With optB88-vdW, we obtain for LiHg2TlSe2S2 in C2 a mean atomic volume of 27.6 A^3/atom.

With DFT (PBEsol), we obtain for trigonal Al2NP in P3m1 (at p = 5 GPa) a mean atomic volume of 14.4 A^3/atom.

Calculations on cubic TiIrCoAl in F-43m with DFT-LDA yield a mean atomic volume of 12.9 A^3/atom.

With DFT (r2SCAN), we obtain for zinc-blende BeS in F-43m (+0.75% biaxial strain parallel to (110)) a mean atomic volume of 14.6 A^3/atom.

Calculations on tetragonal VMnCd in I4mm with optB88-vdW yield a mean atomic volume of 14.9 A^3/atom.

Calculations on hexagonal ZrTaAlC in P-6m2 with DFT (PBEsol) yield a mean atomic volume of 15.4 A^3/atom.

With SCAN+rVV10, we obtain for monoclinic Li2ZnThTe4 in P2/m a mean atomic volume of 27.8 A^3/atom.

With r2SCAN+SOC, we obtain for β-Bi2Ti4O11 (+2% biaxial strain parallel to (001)) a mean atomic volume of 12.5 A^3/atom. When unstrained Bi2Ti4O11 (C2/m) is measured, the volume is 12.24 Å³/atom (diffraction).